compound & space group & system & functional & result \\
\hline
V₂CuC & P6₃/mmc & - & r²SCAN & density 6.50 g/cm³; energy above competing phases 166 meV/atom; cohesive energy 5.48 eV/atom; states at Fermi level 0.81 per eV per atom \\
Mo₂TeSe₃ & P3m1 & - & r²SCAN+rVV10 & volume 21.8 Å³ per atom \\
La₂Ni₂Rh & Immm & - & r²SCAN & net moment 0.00 μB per atom \\
Mg₂In₂Te₅ & C2 & - & r²SCAN & volume 35.9 Å³ per atom \\
Sc₈MgTi₉B₃₆ & R3̄m & - & r²SCAN & density 4.01 g/cm³; energy above competing phases 8 meV/atom; cohesive energy 6.50 eV/atom; states at Fermi level 0.27 per eV per atom \\
La₅Ni₂Al₃(010) & Cmcm & no spin & r²SCAN & surface energy 0.91 J/m² \\
Y4BSe3 & Cmmm & (201) surface & RPBE & adsorption energy of N by RPBE -1.91 eV \\
La2Te5 & Cmcm & - & r²SCAN+D4 & bulk modulus 44 GPa \\
La₂(CN₂)₃ & C2/m & - & r²SCAN & bulk modulus 89 GPa \\
Ba₂Ti₃O₈ & C2/m & - & DD-r²SCANH with spin-orbit coupling & excess of the least direct gap over the band gap by DD-r2SCANH 0.04 eV \\
Ta₄Fe₃ & P6/mmm & - & r²SCAN & bulk modulus 199 GPa \\
SrGa2(SeO3)4 & P-1 & start: r²SCAN & G0W0@r²SCAN & least direct gap by G0W0 from r2SCAN 6.98 eV; excess of the least direct gap over the band gap by G0W0 from r2SCAN 0.03 eV \\
Cd₂OS & I4̄2d & - & HSE & calculated least direct gap 1.32 eV \\
ZrCoSi & Imm2 & - & r²SCAN & shear modulus 78 GPa; Young's modulus 201 GPa \\
TlPdF₆ & P1̄ & - & r²SCAN+rVV10 & shear modulus 18 GPa; Young's modulus 48 GPa \\
ZnTaO₄(010) & P1̄ & - & r²SCAN+rVV10 & semilocal electron affinity 3.58 eV; semilocal ionisation energy 6.73 eV \\
NiAs-type CuSn(112̄2) & - & - & the study of adsorption in BEEF-vdW (on RPBE's structures) & spread of the adsorption energy of H over BEEF-vdW's ensemble 0.08 eV \\
Ag2CdSnSe3S & P1 & - & r²SCAN+rVV10 & net moment 0.00 μB per atom \\
Cu₃VSe₃S & R3m & - & r²SCAN & density 5.02 g/cm³; energy above competing phases -1 meV/atom; cohesive energy 3.97 eV/atom \\
CdAlBO₄ & Pnma & - & G0W0@r²SCAN (with r²SCAN's spin-orbit coupling added) & calculated least direct gap by G0W0 with spin-orbit coupling 5.92 eV; calculated excess of the least direct gap over the band gap by G0W0 with spin-orbit coupling 0.11 eV \\
CdGaON & Pca2₁ & pH: 7 & a Pourbaix diagram (r²SCAN, with tabulated energies of ions and oxides) & driving force to decompose in water at pH 7 and 1.23 V 1.34 eV per atom; share of its atoms other than O and H that dissolve or leave as gas at pH 7 and 1.23 V 67 %; volume of the solids with oxygen that it turns into at pH 7 and 1.23 V, over its own 0.5 \\
LaCu₂Bi₂ & Cmcm & no spin & r²SCAN+rVV10 & density 9.72 g/cm³; cohesive energy 3.97 eV/atom; states at Fermi level 0.267 per eV per atom \\
MgZn2S3 & Cmc21 & - & r²SCAN+rVV10 & density 3.41 g/cm³; energy above competing phases 28 meV/atom; cohesive energy 3.59 eV/atom \\
LiLaPd₂(121) & Pmmn & - & r²SCAN & work function 3.35 eV \\